Simulation summary

Q: What does HISS give for CoAl2 in I4/mmm (on the lattice of RuAl2)?
A: The net spin moment is 0.33 μ_B/atom.

Task: estimate the MACE-MPA-0 (machine-learned potential) result for Mo5Ni6Al in Immm.
Answer: VRH shear modulus G 68.47 GPa, E$_{Hill}$ 185.0 GPa, Poisson's ratio from the Hill-averaged bulk and shear moduli 0.351, longitudinal sound speed in the polycrystalline material 5.717 km/s, polycrystalline transverse sound velocity 2.740 km/s and Debye temperature derived from elastic moduli 389.8 K

Q: What does PBEsol give for cotunnite HfO2 in Pnma (-1% uniaxial strain along [010])?
A: The average volume per atom is 9.6 A^3/atom.
As measured, unstrained HfO2 (P21/c) has a volume of 11.53 Å³/atom (diffraction).

Q: What does r2SCAN give for BaSiH6 in Fm-3m (remark: doubtful)?
A: The hole eff. mass (directional harmonic avg.) is 0.744 mₑ.

Q: What does LDA give for PdNiAu6 in I4/mmm (-1% biaxial strain in the (001) plane)?
A: The N(E) within ~0.2 eV of E$_{F}$ is 0.525 states/eV per atom.

Q: What does PBEsol give for Ti$_{2}$NbCu$_{6}$Al$_{3}$ in P4/mmm ((001) plane strained biaxially by -1.5%, remaining dimensions unchanged)?
A: The N(E) within ~0.4 eV of E$_{F}$ is 0.612 states/eV per atom, the electron spin polarization in an energy window around E$_{F}$ is 0.31 %, the highest spin magnetic moment among all atomic sites is 0.383 μ_B, the energy difference ΔE with respect to the unstrained lattice is 6.152 meV atom⁻¹ and the half-trace of the in-plane stress tensor (compression negative) is -5.027 GPa.

Q: What does PBEsol+D3 give for CS2 in Pbcn?
A: The hole eff. mass (directional harmonic avg.) is 1.542 mₑ.

Task: estimate the WC result for NiMoF$_{6}$ in R-3.
Answer: theoretical energy band gap 0.00 eV

Task: estimate the PBEsol result for Rb$_{2}$CaMgSb$_{2}$ in P-4m2 (remark: without LO-TO splitting).
Answer: highest-frequency Γ mode without LO–TO splitting 219 cm-1

Task: estimate the BLYP result for SnCd$_{2}$STe$_{2}$ in Imm2 (remark: doubtful: it includes the strain energy of another functional's geometry).
Answer: formation energy -0.35 eV per atom

Q: What does HSE06 give for Nb$_{2}$SnSe$_{6}$ in C2/m?
A: The N(E) within ~0.2 eV of E$_{F}$ is 0.367 states/eV per atom.

Q: What does r2SCAN give for Mg5OSe4 in Immm?
A: The hole eff. mass (directional harmonic avg.) is 0.501 mₑ.

Q: What does PET-OMAD-S (machine-learned potential) give for SrAlBi$_{2}$ in P4/mmm?
A: The bulk modulus B is 44 GPa.

Task: estimate the r2SCAN result for VP$_{2}$O$_{6}$F$_{2}$ in P-3.
Answer: net spin moment 0.09 μ_B/atom

Q: What does MACE-MPA-0 (machine-learned potential) give for ordered SrCd$_{0.5}$Zn$_{0.5}$OSe in P3m1?
A: The VRH shear modulus G is 21.11 GPa, the E$_{Hill}$ is 55.26 GPa, the elastic modulus C$_{11}$ is 84.97 GPa, the elastic modulus C$_{12}$ is 37.01 GPa, the elastic modulus C$_{13}$ is 32.13 GPa and the elastic modulus C$_{33}$ is 65.55 GPa.

Task: estimate the WC result for B2 CuTi in Pm-3m.
Answer: average volume per atom 14.1 A^3/atom
Experimentally, CuTi (P4/mmm) has a volume of 14.08 Å³/atom (diffraction).